At the r2SCAN level, Rb4SeS (space group No. 123) (remark: doubtful: it includes the strain energy of another functional's geometry) shows an excess enthalpy over a mechanical mixture of Fm-3m Rb2Se and Fm-3m Rb2S of 2.714 meV atom⁻¹.
At the LDA level, IrCoGeSi (space group No. 4) shows an electronic density of states near the Fermi level (within about 0.2 eV) of 0.344 states/eV per atom.
According to PBE, the (11-20) SnGe4C surface (space group No. 156) (film 7.8 angstroms in thickness) has a surface energy γ of 0.33 J/m².
At the PBE level, Nb(Ta) in tantalum lead sulfide (TaPbS2) (space group No. 194) (25% Nb doping) (remark: doubtful: differences from other cells or methods may come from unequal k-meshes, smearings or other settings) shows an electronic density of states near the Fermi level (within about 0.4 eV) of 0.328 states/eV per atom.
At the PBEsol level, a (100)-oriented surface of palladium nickel germanide (PdNiGe2) (space group No. 31) (film 5.3 angstroms in thickness) (remark: doubtful: it includes the strain energy of another functional's geometry) shows a surface energy γ of 1.35 J/m².
At the LDA level, the (0001) D019 MoCo3 surface (film 8.2 angstroms in thickness) shows a magnetic moment of 0.34 μ_B/atom.
At the r2SCAN level, the (11-20) In3P2As surface (space group No. 156) (film 8.3 angstroms in thickness) shows an E_vac − E_VBM of 5.35 eV.
According to PBE+D3(BJ), a two-dimensional (2D) nanosheet of h-gallium monotelluride (2L) has an electron affinity of 4.06 eV.
At the r2SCAN level, P(S) (site 4 of 4) in 6R-tantalum disulphide (substituted fraction x = 1/16) shows an electronic density of states near the Fermi level (within about 0.4 eV) of 0.483 states/eV per atom.
According to r2SCAN, magnesium zinc oxide (MgZn3O4) (space group No. 6) has a length of lattice vector a of 5.190 Å, a b lattice parameter of 3.256 Å, a unit-cell edge length c of 5.612 Å, a calculated density of 4.981 g cm⁻³, a mean nearest-neighbour (NN) spacing of 1.969 Å and an avg. distance from Mg to its 4 NNs of 1.963 Å.
According to PBEsol, a (010) thin film of disilicon dinitride oxide (film thickness ~8 Å) has an E_vac − E_VBM of 6.58 eV.
At the SevenNet-l3i5 (machine-learned potential) level, the (110) intermetallic TiRuNiAl surface (space group No. 99) (film 10.7 angstroms in thickness) shows a surface energy γ of 1.59 J/m².
At the PBE+rVV10L level, a (010)-oriented surface of vanadium tungsten silicide (VWSi4) (space group No. 65) (film 3.9 angstroms in thickness) (remark: doubtful: it includes the strain energy of another functional's geometry) shows a surface energy γ of 2.54 J/m².
According to WC, the (010) In3PAsSb surface (space group No. 8) (film 6.5 angstroms in thickness) (remark: doubtful: it includes the strain energy of another functional's geometry) has a surface energy γ of 0.58 J/m².
At the PET-OMat-S (machine-learned potential) level, the (001) surface of rock-salt SnTe (space group Fm-3m) (12.6 Å film) shows a surface energy γ of 0.11 J/m².
At the r2SCAN level, the (010) surface of AgAlO2 (space group Pna21) (3.4 Å film) shows an electron affinity of 4.37 eV.
At the revPBE+D3 level, Al5P4As (space group No. 160) shows a hole eff. mass (directional harmonic avg.) of 0.372 m_e.
According to PET-OMat-S (machine-learned potential), indium aluminum gallium nitride (In3AlGa2N6) (space group No. 157) has an E_form of -0.31 eV per atom.
According to r2SCAN, a two-dimensional (2D) nanosheet of boron monoarsenide (space group No. 194) (1 monolayer) has a calculated lowest direct band-gap energy E_dir of 0.991 eV. In the lab, bulk BAs (zinc blende, F-43m) shows a smallest direct gap of 4.12 eV (300 K, spectroscopic ellipsometry).
According to SevenNet-l3i5+D3(BJ) (machine-learned potential), neutral V(Al) in copper aluminum gallium oxide (Cu2AlGaO4) (space group No. 164) (32-atom cell, μ_i = μ_i(pure element)) has a defect formation energy of 9.59 eV.
According to WC, PbBiSbO3S3 (space group No. 1) has a calculated energy band gap of 0.61 eV.
According to PBEsol, the (11-20) potassium metaantimonate surface (space group No. 148) (film 10.8 angstroms in thickness) has a surface energy γ of 0.68 J/m².
According to PBE+D3(BJ), a two-dimensional (2D) nanosheet of indium gallium sulfide (InGaS2) (space group No. 164) (3L) has a cleavage energy of 0.30 J/m².
At the PBEsol level, a (11-20)-oriented surface of lutetium copper sulfide (LuCuS2) (space group No. 156) (film 7.6 angstroms in thickness) shows a calculated energy band gap of 1.67 eV.